YGaN2 [P3m1] | DFT (LDA) (remark: without LO-TO splitting) | top zone-centre optical mode: 646 cm^-1
SSeZr [No. 12], +0.75% strain applied along the [010] axis | GFN1-xTB (tight binding) (remark: doubtful: it relaxed to a cell whose proportions differ from the given one's by over 8%; without LO-TO splitting) | top zone-centre optical mode: 273 cm^-1
hcp Ru [No. 194], under biaxial strain of +3% in the (10-10) plane, other dimensions fixed | PET-OMAD-S (machine-learned potential) (remark: without LO-TO splitting) | top zone-centre optical mode: 191 cm^-1
C8Rb [No. 191] | PBE+D3 (remark: without LO-TO splitting) | top zone-centre optical mode: 1349 cm^-1; vs expt.: C8Rb (Fddd): highest zone-centre phonon = 1490 cm⁻¹ (4 K, Raman)
ScPb2SbO6 [Fm-3m] | DFT (PBE) (remark: without LO-TO splitting) | top zone-centre optical mode: 732 cm^-1
Mo3Sb2 [No. 166] | MACE-MPA-0 (machine-learned potential) (remark: without LO-TO splitting) | top zone-centre optical mode: 162 cm^-1
RhRuZn2 [No. 225] | DFT (PBEsol) (remark: without LO-TO splitting) | top zone-centre optical mode: 240 cm^-1
CGe2Sn9 [No. 156] | PET-MAD-S 1.6 (machine-learned potential) (remark: without LO-TO splitting) | top zone-centre optical mode: 539 cm^-1